{"formula": "La4ScAlLu2O12", "sg": "Cm, #8", "xc": "PBE", "formation enthalpy [eV atom⁻¹]": -3.35}
{"formula": "GeSiO4", "sg": "Pmn2_1, #31", "xc": "PBE+D3(BJ)", "remark": "doubtful: it includes the strain energy of another functional's geometry", "formation enthalpy [eV atom⁻¹]": -2.06}
{"formula": "Si6C4SnGe", "sg": "P1", "xc": "PBEsol", "formation enthalpy [eV atom⁻¹]": 0.23}
{"formula": "IrCoGeSi", "sg": "P2_1, #4", "xc": "PBE", "formation enthalpy [eV atom⁻¹]": -0.36}
{"formula": "SnPtS2Se2", "sg": "Pm, #6", "xc": "PBE+D3(BJ)", "formation enthalpy [eV atom⁻¹]": -0.45}
{"formula": "C54 titanium disilicide", "sg": "Fddd, #70", "xc": "PBEsol", "remark": "doubtful: it includes the strain energy of another functional's geometry", "formation enthalpy [eV atom⁻¹]": -0.66, "lab value": "formation enthalpy -170 kJ/mol (give or take 0.029, by high-temperature calorimetry)"}
{"formula": "Cd8Zn3HgS2Se10", "sg": "P1, #1", "xc": "RPBE", "remark": "doubtful: it includes the strain energy of another functional's geometry", "formation enthalpy [eV atom⁻¹]": -0.63}
{"formula": "CeFe2Si2", "sg": "I4/mmm, #139", "xc": "PET-OMat-S (machine-learned potential)", "formation enthalpy [eV atom⁻¹]": -0.66}